Calculated properties

## La4Re6O19 (I23)
DFT-r2SCAN results
modulus of elasticity in shear: 66.4 GPa
E-modulus: 171 GPa
transverse contraction ratio: 0.29
ρ: 8.85 g/cm3
inverse volume compressibility: 134 GPa
A_U: 0.65

## ordered Hf0.75Ti0.25Zn (P4/mmm)
DFT-r2SCAN results
modulus of elasticity in shear: 56.1 GPa
E-modulus: 146 GPa
transverse contraction ratio: 0.30
ρ: 10.3 g/cm3
inverse volume compressibility: 122 GPa
A_U: 2.1

## LiSr3MoO6 (lithium strontium molybdenum oxide) (C2/c)
r2SCAN+U results
modulus of elasticity in shear: 50.3 GPa
E-modulus: 130 GPa
transverse contraction ratio: 0.29
ρ: 5.04 g/cm3
inverse volume compressibility: 102 GPa
A_U: 0.22

## Ta2NbTe6 (C2/m)
r2SCAN+rVV10 results
modulus of elasticity in shear: 26.4 GPa
E-modulus: 65.1 GPa
transverse contraction ratio: 0.23
ρ: 8.42 g/cm3
inverse volume compressibility: 36.0 GPa
A_U: 2.1

## ThGe2 (thorium germanide) (Cmmm)
DFT-r2SCAN results
modulus of elasticity in shear: 54.5 GPa
E-modulus: 137 GPa
transverse contraction ratio: 0.26
ρ: 8.88 g/cm3
inverse volume compressibility: 94.4 GPa
A_U: 0.48
experimental value: ThGe2 (ZrSi2 type, Cmcm): density 8.66 g/cm³ (X-ray)

## Yb3Ag2 (P4/mbm)
DFT-r2SCAN results
modulus of elasticity in shear: 17.8 GPa
E-modulus: 46.8 GPa
transverse contraction ratio: 0.32
ρ: 9.19 g/cm3
inverse volume compressibility: 42.9 GPa
A_U: 1.2
experimental value: density 8.56 g/cm³ (U3Si2 type, X-ray density, X-ray diffraction)

## intermetallic Mg2InGa6 (Immm)
DFT-r2SCAN results
modulus of elasticity in shear: 25.0 GPa
E-modulus: 65.1 GPa
transverse contraction ratio: 0.30
ρ: 5.40 g/cm3
inverse volume compressibility: 53.6 GPa
A_U: 0.98

## intermetallic Ti2NbSn (Cmcm)
DFT-r2SCAN results
modulus of elasticity in shear: 60.8 GPa
E-modulus: 159 GPa
transverse contraction ratio: 0.31
ρ: 7.09 g/cm3
inverse volume compressibility: 137 GPa
A_U: 0.17

## intermetallic Ca3YPd4 (P4/mmm)
DFT-r2SCAN results
modulus of elasticity in shear: 28.1 GPa
E-modulus: 73.6 GPa
transverse contraction ratio: 0.31
ρ: 6.10 g/cm3
inverse volume compressibility: 64.8 GPa
A_U: 0.02

## C18H6Mg3O12 (R-3)
r2SCAN+rVV10 results
modulus of elasticity in shear: 24.5 GPa
E-modulus: 66.5 GPa
transverse contraction ratio: 0.35
ρ: 2.18 g/cm3
inverse volume compressibility: 63.5 GPa
A_U: 7.7

## RbV3O8 (rubidium vanadium oxide) (P2_1/m)
DFT-r2SCAN results
modulus of elasticity in shear: 17.0 GPa
E-modulus: 43.4 GPa
transverse contraction ratio: 0.27
ρ: 3.66 g/cm3
inverse volume compressibility: 28.1 GPa
A_U: 6.3

## intermetallic Cu7Ag (P4/mmm)
DFT-r2SCAN results
modulus of elasticity in shear: 50.1 GPa
E-modulus: 136 GPa
transverse contraction ratio: 0.35
ρ: 9.40 g/cm3
inverse volume compressibility: 153 GPa
A_U: 1.8

## Ca3Ag4Al7 (C2/m)
DFT-r2SCAN results
modulus of elasticity in shear: 36.3 GPa
E-modulus: 92.9 GPa
transverse contraction ratio: 0.28
ρ: 4.39 g/cm3
inverse volume compressibility: 69.8 GPa
A_U: 0.46

## Y6C2Se2S (C2/m)
DFT-r2SCAN results
modulus of elasticity in shear: 59.3 GPa
E-modulus: 145 GPa
transverse contraction ratio: 0.22
ρ: 5.11 g/cm3
inverse volume compressibility: 86.2 GPa
A_U: 0.30

## Tl2ZrSe3 (thallium zirconium selenide) (P2_1/m)
r2SCAN+rVV10 results
modulus of elasticity in shear: 18.5 GPa
E-modulus: 47.1 GPa
transverse contraction ratio: 0.28
ρ: 7.30 g/cm3
inverse volume compressibility: 35.0 GPa
A_U: 1.7

## Ca3Co4Ge4 (calcium cobalt germanide) (I-43m)
DFT-r2SCAN results
modulus of elasticity in shear: 47.5 GPa
E-modulus: 119 GPa
transverse contraction ratio: 0.26
ρ: 5.58 g/cm3
inverse volume compressibility: 81.8 GPa
A_U: 0.08

## intermetallic AuIn7 (Fm-3m)
DFT-r2SCAN results
modulus of elasticity in shear: 4.5 GPa
E-modulus: 13.0 GPa
transverse contraction ratio: 0.45
ρ: 8.41 g/cm3
inverse volume compressibility: 46.9 GPa
A_U: 0.02

## WCrP (tungsten chromium phosphide) (Pnma)
DFT-r2SCAN results
modulus of elasticity in shear: 105 GPa
E-modulus: 275 GPa
transverse contraction ratio: 0.31
ρ: 11.6 g/cm3
inverse volume compressibility: 245 GPa
A_U: 1.4

## Ca2Rh4ZnSn3 (P-4m2)
DFT-r2SCAN results
modulus of elasticity in shear: 24.5 GPa
E-modulus: 68.4 GPa
transverse contraction ratio: 0.39
ρ: 7.40 g/cm3
inverse volume compressibility: 105 GPa
A_U: 0.45

## Eu2(CN2)Cl2 (C2/m)
DFT-r2SCAN results
modulus of elasticity in shear: 19.4 GPa
E-modulus: 51.2 GPa
transverse contraction ratio: 0.32
ρ: 4.80 g/cm3
inverse volume compressibility: 46.4 GPa
A_U: 0.67

## BaErCuS3 (barium erbium copper sulfide) (Cmcm)
DFT-r2SCAN results
modulus of elasticity in shear: 33.5 GPa
E-modulus: 84.9 GPa
transverse contraction ratio: 0.27
ρ: 5.65 g/cm3
inverse volume compressibility: 60.3 GPa
A_U: 1.0

## ZnMn2O4 (Cm)
r2SCAN+U results
modulus of elasticity in shear: 58.9 GPa
E-modulus: 159 GPa
transverse contraction ratio: 0.35
ρ: 5.26 g/cm3
inverse volume compressibility: 171 GPa
A_U: 0.77
experimental value: ZnMn2O4 (I41/amd): bulk modulus 197 GPa (powder, high-pressure X-ray diffraction); ZnMn2O4 (hetaerolite, I41/amd): density 5.18 g/cm³

## La3ScAl2O9 (lanthanum scandium aluminum oxide) (P-3m1)
DFT-r2SCAN results
modulus of elasticity in shear: 119 GPa
E-modulus: 296 GPa
transverse contraction ratio: 0.25
ρ: 6.30 g/cm3
inverse volume compressibility: 194 GPa
A_U: 0.01

## Ba(PF6)2 (P1)
r2SCAN+rVV10 results
modulus of elasticity in shear: 9.0 GPa
E-modulus: 23.6 GPa
transverse contraction ratio: 0.31
ρ: 3.58 g/cm3
inverse volume compressibility: 20.0 GPa
A_U: 0.78

## BaLaSb (barium lanthanum antimonide) (I4/mmm)
r2SCAN+rVV10 results
modulus of elasticity in shear: 17.2 GPa
E-modulus: 44.3 GPa
transverse contraction ratio: 0.29
ρ: 5.81 g/cm3
inverse volume compressibility: 34.5 GPa
A_U: 0.31

## ScFe6Si6 (P6/mmm)
DFT-r2SCAN results
modulus of elasticity in shear: 112 GPa
E-modulus: 273 GPa
transverse contraction ratio: 0.21
ρ: 5.60 g/cm3
inverse volume compressibility: 158 GPa
A_U: 0.22

## intermetallic YCu2 (Imma)
DFT-r2SCAN results
modulus of elasticity in shear: 18.8 GPa
E-modulus: 52.6 GPa
transverse contraction ratio: 0.40
ρ: 6.78 g/cm3
inverse volume compressibility: 86.4 GPa
A_U: 0.87

## RhP3 (rhodium phosphide) (Im-3)
DFT-r2SCAN results
modulus of elasticity in shear: 109 GPa
E-modulus: 267 GPa
transverse contraction ratio: 0.23
ρ: 5.03 g/cm3
inverse volume compressibility: 162 GPa
A_U: 0.00
experimental value: density 5.087 g/cm³ (x-ray)

## Bi2InCrO6 (bismuth indium chromium oxide) (P2_1/c)
r2SCAN+U results
modulus of elasticity in shear: 66.2 GPa
E-modulus: 176 GPa
transverse contraction ratio: 0.33
ρ: 8.91 g/cm3
inverse volume compressibility: 168 GPa
A_U: 0.13

## C12H8CoN4O2 (P2_1/c)
r2SCAN+rVV10 results
modulus of elasticity in shear: 13.6 GPa
E-modulus: 34.8 GPa
transverse contraction ratio: 0.28
ρ: 1.80 g/cm3
inverse volume compressibility: 14.1 GPa
A_U: 10

## ZrNb2Ge (zirconium niobium germanide) (Cmcm)
DFT-r2SCAN results
modulus of elasticity in shear: 63.5 GPa
E-modulus: 168 GPa
transverse contraction ratio: 0.32
ρ: 7.83 g/cm3
inverse volume compressibility: 156 GPa
A_U: 1.9

## intermetallic NbFe2 (Fd-3m)
DFT-r2SCAN results
modulus of elasticity in shear: 90.1 GPa
E-modulus: 231 GPa
transverse contraction ratio: 0.28
ρ: 8.29 g/cm3
inverse volume compressibility: 178 GPa
A_U: 0.08